Calculated properties

## LaFeO3 (R-3c), spins up-down-up-down
WC results
remark: doubtful
maximum local spin moment: 3.694 Bohr magnetons
energy relative to the FM-initialized state: 114.5 meV per Fe atom
lab value: LaFeO3 (orthorhombic perovskite, Pnma): ordered moment = 3.9 μB (for Fe)

## FeIr2 (P-3m1), spins parallel
PBEsol results
maximum local spin moment: 2.278 Bohr magnetons
density of states within about 0.4 eV of the Fermi energy: 1.081 states/eV per atom
spin polarisation near the Fermi level: -0.53 %

## Sr3Ru2O7 (bilayer strontium ruthenate) (I4/mmm)
HISS results
maximum local spin moment: 1.306 Bohr magnetons

## K2BaMnV2O8 (P-3m1)
HSE06 results
maximum local spin moment: 4.571 Bohr magnetons

## Ti2Cu3 (I4/mmm), +1% biaxial strain in the (001) plane
HISS results
remark: doubtful: the k-mesh, or the interpolation on it, may be too coarse
maximum local spin moment: 0.798 Bohr magnetons

## MnCo2B4 (Immm), spins up-down-up-down
PBEsol results
maximum local spin moment: 1.388 Bohr magnetons
ΔE vs. the calculation with initially parallel spins: 17.01 meV per Mn atom
density of states within about 0.4 eV of the Fermi energy: 0.462 states/eV per atom

## HMnOI (Cmc21)
PBEsol+U results
remark: doubtful: differences from other cells or methods may come from unequal k-meshes, smearings or other settings
maximum local spin moment: 4.757 Bohr magnetons

## H4NiO2F2 (C2/m)
PBE0-1/3 results
maximum local spin moment: 1.806 Bohr magnetons

## Na2FeGeS4 (C2), spins 120° spiral
PBEsol results
maximum local spin moment: 3.122 Bohr magnetons
energy relative to the FM-initialized state: 2.774 meV per Fe atom

## LuCr2AlO6 (R3)
PBEsol+U results
maximum local spin moment: 2.907 Bohr magnetons

## MnTe (P63/mmc), +2% biaxial strain in the (0001) plane
HSE06 results
maximum local spin moment: 4.334 Bohr magnetons
lab value: unstrained MnTe (NiAs type, P63/mmc): ordered moment = 5 μB (for Mn)

## C16Co2F24Se8 (P-1)
HSE06 results
maximum local spin moment: 1.391 Bohr magnetons